Task: estimate the hybrid DFT (HSE06) result for GaSb-I.
Answer: calculated band gap 0.29 eV
Experiment gives it a band gap of 0.67 eV.

Q: What does LAK give for Zr3SrBa2O9 (space group #123)?
A: The calculated band gap is 3.84 eV.

Q: What does DFT (LDA) give for CsSnI2Br (space group P4/mmm) (+2.4% biaxial strain in the (001) plane, other dimensions held) (remark: doubtful: the gap is so narrow that the bands may be crossed or inverted)?
A: The calculated band gap is 0.03 eV.
Experiment gives unstrained CsSnI2Br (phase not stated) an optical gap of 1.37 eV (Tauc plot).

Task: estimate the DFT-PBE result for Sn3ZrS8 (space group #166) (+0.8% uniaxial strain along [0001]).
Answer: calculated band gap 0.64 eV

Q: What does DFT (LDA) give for SnPtLa2O6 (space group #148)?
A: The calculated band gap is 0.00 eV.

Q: What does hybrid DFT (HSE06) give for Ca3SiS (space group P3m1)?
A: The calculated band gap is 1.46 eV.

Q: What does DFT-PBE give for an ultrathin sheet of AsCl3?
A: The calculated band gap is 3.02 eV.

Task: estimate the DFT-PBE result for InAlO3 (space group R32).
Answer: calculated band gap 2.52 eV